We ran r2SCAN+rVV10 on ScTeS (Cmcm) and found that its bulk modulus is 53 GPa.
When Na2AuSb (Cmcm, #63) is calculated with r2SCAN's bands fitted to HSE06's (with spin-orbit coupling), the band gap of the bands used, in HSE06 with spin-orbit coupling is 0.55 eV.
We ran r2SCAN+rVV10 on an Au2SnSeS2(100) slab (Cmc2_1, #36) and found that its surface energy is 0.18 J/m².
When the (100) surface plane of Mn3Si (trimanganese silicide) (I-4, #82) is calculated with r²SCAN, the surface energy is 1.75 J/m².
We ran HSE06 on Ag2CdGeS4 (Pmn21) and found that its calculated least direct gap is 1.76 eV and its calculated band gap with spin-orbit coupling is 1.75 eV. Experiment gives Ag2CdGeS4 (orthorhombic) a band gap of 2.32 eV. Experiment gives Ag2CdGeS4 (Pna21) a band gap of 2.32 eV (UV/vis/NIR diffuse reflectance).
We ran r²SCAN on NdRu2B2 (Fddd, #70) and found that its density is 8.26 g/cm³, its energy above competing phases is -61 meV/atom and its states at Fermi level is 0.39 per eV per atom.
When Heusler HoCu2In is calculated with linear response in r2SCAN, the electron-phonon coupling λ is 0.33.
When Mg3BiSb (P2_1/m, #11) is calculated with HSE06, the calculated least direct gap is 0.69 eV, the density is 4.98 g/cm³ and the energy above competing phases is 6 meV/atom.
We ran r²SCAN on ScGe (scandium monogermanide) (Cmcm, #63) and found that its resistivity at 300 K of a square wire 8 nm wide in r2SCAN, with any correction for spin-orbit coupling is 16.9 μΩ cm, its Drude lifetime of the electrons at 300 K in r2SCAN, with any correction for spin-orbit coupling is 14.2 fs, its phonon-limited resistivity at 77 K by Ziman's formula in r2SCAN, with any correction for spin-orbit coupling is 2.67 μΩ cm, its plasma energy in r2SCAN, with any correction for spin-orbit coupling is 3.98 eV, its rise of the phonon-limited resistivity with temperature at 300 K in r2SCAN, with any correction for spin-orbit coupling is 0.377 % per K and its ratio of the highest to the lowest resistivity by direction in r2SCAN, with any correction for spin-orbit coupling is 5.73.
We ran Boltzmann transport at a constant relaxation time (r2SCAN's bands fitted to HSE06's, with spin-orbit coupling) on Zn2PN3 (Cmc21) (temperature: 600, bands: hse06, doping: 19) and found that its Seebeck coefficient with 10¹⁹ electrons per cm³ at 600 K from the bands alone is -252 μV/K, its conductivity mass with 10¹⁹ electrons per cm³ at 600 K is 0.36 mₑ, its complexity factor with 10¹⁹ electrons per cm³ at 600 K is 0.9, its peak power factor with electrons at 600 K for 10 fs is 6.6 μW/(cm K²), its peak power factor with electrons at 600 K for 10 fs along the best axis is 7.1 μW/(cm K²) and its ratio of the best axis's peak power factor with electrons at 600 K to the worst axis's at that doping is 1.2.
When a PaVO5(001) slab (Pbcm, #57) is calculated with r²SCAN, the surface energy is 0.88 J/m².
We ran r²SCAN on HfZr5N4 (C2/m, #12) and found that its shear modulus is 95 GPa and its Young's modulus is 245 GPa.